Task: estimate the hybrid DFT (HSE06) result for ordered Ba₀.₅Sr₀.₅Mg (P4/mmm, #123).
Answer: near-Fermi-level density of states (DOS, window half-width ≈ 0.2 eV) 0.849 states/eV per atom and mean Fermi speed 3.925 10⁵ m/s

Q: What does DFT (r2SCAN) give for AlCuRh₂ (P4/mmm, #123)?
A: The V/N is 12.9 Å³ per atom.

Q: What does LDA (VWN) give for TaW (Cmmm, #65)?
A: The calculated electronic band gap is 0.00 eV.

Q: What does MACE-MPA-0 (machine-learned potential) give for In₂Te (R3̄m, #166) (P = 6 GPa)?
A: The lowest Γ-point phonon frequency excluding acoustic modes (imaginary reported as negative) is 58.67 cm⁻¹.

Q: What does DFT (PBEsol) give for chalcopyrite cadmium silicon phosphide ((001)-plane biaxial strain: -0.5%)?
A: The energy relative to the unstrained structure is 0.391 meV atom⁻¹ and the direction-averaged in-plane stress σip (positive for tension) is -0.525 GPa.

In experiments on unstrained GeMn3 (Pm-3m), the ordered moment is 0.87 μB (powder, for Mn, saturation magnetisation per Mn).
Task: estimate the hybrid DFT (HSE06) result for Cu3Au-type GeMn₃ (+1.2% strain applied along the [001] axis).
Answer: near-Fermi-level density of states (DOS, window half-width ≈ 0.2 eV) 0.575 states/eV per atom, spin polarization near EF -53.63 % and largest on-site spin moment 4.336 μB

Q: What does PET-OMAD-S (machine-learned potential) give for IrTi₅ (Cmmm, #65)?
A: The Voigt–Reuss–Hill shear modulus is 47.78 GPa, the isotropic Young's modulus in the Voigt–Reuss–Hill (VRH) scheme is 127.3 GPa, the isotropic Poisson ratio (VRH) is 0.332, the vL (polycrystal) is 4.997 km/s, the polycrystalline shear wave velocity is 2.506 km/s and the θD^el is 334.2 K.

Q: What does DFT (PBEsol) give for CSi₅ (P2/m, #10)?
A: The θD^el is 647.8 K.

Q: What does hybrid DFT (HSE06) give for LiZn2AlO4 (I-42m)?
A: The calculated electronic band gap is 4.30 eV.

Task: estimate the DFT (r2SCAN) result for FeMnPt₂ (C2/m, #12).
Answer: net spin moment 2.05 Bohr magnetons per atom

Q: What does DFT (PBEsol) give for CdCu (P-6m2) (on the lattice of AuCu)?
A: The near-Fermi-level density of states (DOS, window half-width ≈ 0.2 eV) is 0.294 states/eV per atom and the mean Fermi speed is 11.68 10⁵ m/s.

Q: What does r²SCAN+SOC give for CuRh₂RuTi₈ (I4/mmm, #139)?
A: The enthalpy of formation is -0.50 eV per atom.